Calculated properties

MnFeBr4 (R-3m), neutral bromine vacancy (V(Br)) (next to 3 Fe), 24 atoms per supercell, pure elements as reference
functional: rVV10
remark: doubtful: the cell, or its vacuum, may be too small for this result
ΔEf: 1.90 eV

BaCu2Sb2(100) surface (P4/nmm), t_film = 9.3 Å
functional: DFT (PBEsol)
average DOS within approximately ±0.2 eV of the Fermi level: 0.428 states/eV per atom

honeycomb layered Na3SbCo2O6(010) surface, t_film = 4.5 Å
functional: r2SCAN meta-GGA
remark: doubtful: the run may have ended in a false, metastable or unconverged electronic or spin state
theoretical bandgap: 0.66 eV

Hf2ZrNb2S10 (P3m1), vanadium dopant on a niobium site (site 1 of 2), substituted fraction x = 1/6
functional: PET-OMat-S (machine-learned potential)
remark: doubtful: it includes the strain energy of another functional's geometry
substitutional energy: 0.54 eV

Cu3VSSe3 (R3m)
functional: DFT-LDA
remark: doubtful: it includes the strain energy of another functional's geometry
E_f: -0.48 eV per atom

HfZrBi(100) surface (I4mm), t_film = 11.2 Å
functional: MACE-MPA-0 (machine-learned potential)
E_surf: 1.37 J m-2

Ca2CrNbO6 (P21/c), (010) surface, 8.2 Å film
functional: HSE06 hybrid DFT
remark: not the ground state
magnetic moment per atom: 0.30 μB per atom

LiGdO2 (Pnma)
functional: HSE06 hybrid DFT
maximum site-projected spin moment: 6.842 μB

HfTi4C2N3 (I4mm), (110) surface, 8.6 Å film
functional: r2SCAN+D3(BJ)-ATM
average DOS within approximately ±0.2 eV of the Fermi level: 0.308 states/eV per atom

Mg3BN3 (P4/mmm), (110) surface, 8.7 Å film
functional: HSE12s
ionization potential (IP): 4.40 eV

TaSiC2 (Cm)
functional: HSE06 hybrid DFT
average DOS within approximately ±0.2 eV of the Fermi level: 0.264 states/eV per atom

YHg3 (P6_3/mmc)
functional: PET-OMAD-S (machine-learned potential)
V/N: 22.4 Å³ per atom
lab value: volume = 22.56 Å³/atom (diffraction)

Ta10Ga6N (P-31m), cadmium dopant on a gallium site (Cd(Ga)), substituted fraction x = 1/12
functional: HSE12s
remark: doubtful: the average over energy may be far from the value at the Fermi level itself, and can even change the other way
average DOS within approximately ±0.4 eV of the Fermi level: 0.355 states/eV per atom

Ca2Ni3P4 (P-4m2), neutral nickel vacancy (V(Ni)) (site 2 of 3), 36 atoms per supercell, pure elements as reference
functional: HSE06 hybrid DFT
remark: doubtful: it includes the strain energy of another functional's geometry
ΔEf: 1.41 eV

B3Si (Imma), iron dopant on a silicon site (Fe(Si)) (site 1 of 2), substituted fraction x = 1/8
functional: r2SCAN+rVV10
substitutional energy: 2.36 eV

CaY2Cu6 (P6/mmm)
functional: DFT (PBEsol)
remark: without LO-TO splitting
maximum zone-center phonon frequency (no LO-TO splitting): 230 cm⁻¹

LiSr4TaNb2O12 (I4/mmm)
functional: mBEEF
electron effective mass: 0.89 m0

Cd2Zn3SSe4(100) surface (C2), t_film = 4.6 Å
functional: HISS
theoretical minimum direct band gap: 2.669 eV

SrCuGe(11-20) surface (P6_3/mmc), t_film = 4.1 Å
functional: r2SCAN meta-GGA
mean nearest-neighbour distance: 2.574 Å
geometric slab thickness excluding atomic radii: 2.044 Å
minimum interatomic distance: 2.264 Å

Ga4AlN2P3 (R3m)
functional: PET-OMAD-S (machine-learned potential)
Hill-averaged shear modulus GH: 51.12 GPa
Hill Young's modulus EH: 131.2 GPa
ν_VRH: 0.283
hardness (Vickers, empirical estimate): 7.719 GPa
longitudinal wave velocity of the polycrystalline aggregate: 6.257 km/s
transverse acoustic velocity vT in polycrystalline form: 3.440 km/s

UPdIn (P-62m), nickel dopant on a palladium site (Ni(Pd)) (next to 6 In and 3 U), x_Ni = 16.7%
functional: optPBE-vdW
average DOS within approximately ±0.4 eV of the Fermi level: 2.021 states/eV per atom
spin polarization near the Fermi level: 70.53 %
total magnetic moment per cell: 14.04 μB
maximum site-projected spin moment: 2.207 μB

FrNa2P (Pmmn)
functional: r2SCAN meta-GGA
V/N: 32.7 Å³ per atom

Ti2CrCoPt2Al2 (P-4m2), manganese dopant on a platinum site (Mn(Pt)) (site 1 of 2), substituted fraction x = 1/8
functional: r2SCAN meta-GGA
average DOS within approximately ±0.4 eV of the Fermi level: 0.469 states/eV per atom
spin polarization near the Fermi level: 32.92 %
total magnetic moment per cell: 6.999 μB
maximum site-projected spin moment: 2.950 μB

KTlCl2 (P4/mmm), Rb substituting for K, 1 in 8
functional: DD-r2SCANH
theoretical largest Eg near the Fermi energy: 3.879 eV
theoretical energy of the lowest unoccupied state relative to the highest occupied state: 3.879 eV

KNaGdTaO5 (P4/nmm)
functional: HSE06 hybrid DFT
magnetic moment per atom: 0.78 μB per atom

Hf2FeIr2CoGa2 (P-4m2)
functional: DFT-LDA
remark: doubtful
average DOS within approximately ±0.4 eV of the Fermi level: 0.505 states/eV per atom
spin polarization near the Fermi level: -5.97 %

NbWCo6 (P-6m2)
functional: BEEF-vdW
average DOS within approximately ±0.4 eV of the Fermi level: 0.924 states/eV per atom

Cr2Mn, film with its surfaces parallel to the (0001) planes, roughly 12 Å in thickness, corresponding to a {111} face of the cubic parent
functional: r2SCAN meta-GGA
average DOS within approximately ±0.2 eV of the Fermi level: 1.150 states/eV per atom

TiMo3(110) surface (Fm-3m), t_film = 11.0 Å
functional: SCAN+rVV10
remark: doubtful
average DOS within approximately ±0.2 eV of the Fermi level: 0.859 states/eV per atom

Ta2NbRu4Co5 (Pm), neutral tantalum vacancy (V(Ta)) (next to 6 Co and 6 Ru), supercell of 24 atoms
functional: DFT (PBEsol)
average DOS within approximately ±0.4 eV of the Fermi level: 1.316 states/eV per atom

ScAg2Sb (P4/mmm), neutral antimony-on-scandium antisite defect (Sb(Sc)), 32 atoms per supercell, pure elements as reference
functional: r2SCAN-L
remark: doubtful: it includes the strain energy of another functional's geometry
ΔEf: 3.42 eV

HfGe2BiO8 (I-4m2), (100) surface, 6.8 Å film
functional: DFT (PBEsol)
average DOS within approximately ±0.2 eV of the Fermi level: 0.204 states/eV per atom